Computed values

Calculations on Hg6 S2 Se1 Te3 (space group P31m) with SevenNet-0 (machine-learned potential) yield an energy of formation of -0.15 eV per atom. With LDA, we obtain for CuAs2O4 (space group P42/mbc) (remark: doubtful: it includes the strain energy of another functional's geometry) an energy of formation of -1.04 eV per atom. With r2SCAN+rVV10, we obtain for Fe1 La1 O3 (space group R3̄c) (remark: doubtful: it includes the strain energy of another functional's geometry) an energy of formation of -2.80 eV per atom. In the lab, Fe1 La1 O3 (Pnma) shows a formation enthalpy of -1374 kJ/mol (298 K). Calculations on Cs2 Se1 (space group P6₃/mmc) with PET-MAD-S 1.6 (machine-learned potential) yield an energy of formation of -1.27 eV per atom.